K8SnSb4 (Fd-3m): theory against experiment

Volume: calculated: DFT (r2SCAN) 42.02 Å³/atom; r2SCAN+rVV10 41.06 Å³/atom | measured: 41.48 Å³/atom (diffraction)